Computed values

HSE06+D3(BJ)-ATM predicts that an ordered Sn0.5Si0.5O2(100) slab [P-42_1m, #113] (11.3 Å film) has an electron affinity of 5.04 eV.
r2SCAN+D3(BJ) gives a two-dimensional crystal of Ga5InTe6 [Cm, #8] (2 layers) an electron affinity of 3.56 eV.
PBEsol predicts that a diamond cubic Si(001) slab [Fd-3m, #227] (10.9 Å film, hydrogen-capped) has an electron affinity of 3.90 eV.
WC gives the (010) surface of GeSi5 [Imm2] (11.6 Å film, hydrogen-capped) an electron affinity of 3.66 eV.
LDA predicts that a sheet of 1T-HfS2 [P-3m1] (2 layers) has an electron affinity of 5.61 eV.
PBEsol predicts that the (100) surface of ZrTiO4 [I-4m2] (7.8 Å film) has an electron affinity of 4.00 eV.
TPSS gives the (010) surface of TiSiN2O [Cc] (5.8 Å film) an electron affinity of 3.17 eV.
HSE06@PBE gives the (10-10) surface of Ga3AlIn2N6 [P31m] (14.8 Å film) an electron affinity of 3.86 eV.
PBE gives a ZnSiN2(11-20) slab [P3m1, #156] (4.6 Å film) an electron affinity of 4.47 eV.
r²SCAN gives a vacancy-ordered double perovskite SnCs2Cl6(111) slab [Fm-3m, #225] (6.2 Å film) an electron affinity of 3.62 eV.
HSE06 predicts that a CuPt-ordered InSb0.5As0.5(11-20) slab (8.9 Å film) has an electron affinity of 3.73 eV.
PBE+D3(BJ) gives a two-dimensional crystal of AlCl3 [C2/m, #12] (4 layers) an electron affinity of 2.58 eV.
rVV10 gives an AlGa2Sb3(100) slab [Imm2, #44] (4.3 Å film) an electron affinity of 3.97 eV.
r²SCAN predicts that a two-dimensional crystal of epsilon-InSe (2 layers) has an electron affinity of 4.48 eV. In the lab, InSe (layered, R3m) shows an electron affinity of 4.45 eV (few layers).
RPBE gives an ordered HgS0.5Se0.5(11-20) slab [P3m1, #156] (4.3 Å film) an electron affinity of 3.64 eV.
PBEsol predicts that the (010) surface of Ag2GeS3 [Cmc21] (7.0 Å film) has an electron affinity of 4.40 eV.
PBE+D3(BJ) predicts that a two-dimensional crystal of BiSbTe3 [R3m, #160] (2 layers) (remark: doubtful) has an electron affinity of 4.40 eV.
HSE06@PBE predicts that an Al2GaN3(100) slab [Cmc2_1, #36] (4.7 Å film) has an electron affinity of 3.28 eV.
PBEsol predicts that an ordered Cd0.5Zn0.5S(11-20) slab [P3m1, #156] (5.9 Å film) has an electron affinity of 3.84 eV.
PBEsol predicts that the (11-20) surface of CdGeP2 [R3m] (4.0 Å film) has an electron affinity of 4.38 eV. When CdGeP2 (chalcopyrite, I-42d) is measured, the electron affinity is 3.98 eV.
PBE+D3 predicts that a Zn2AsBr(11-20) slab [R3m, #160] (8.1 Å film) has an electron affinity of 3.93 eV.
PBEsol predicts that a two-dimensional crystal of HgSbSe3 has an electron affinity of 4.96 eV.
PBE gives a TlRbO(100) slab [P4/nmm, #129] (10.2 Å film) an electron affinity of 2.71 eV.
PBE+D3(BJ) predicts that an ordered CuCl0.5I0.5(010) slab [Pmc2_1, #26] (14.0 Å film) has an electron affinity of 3.61 eV.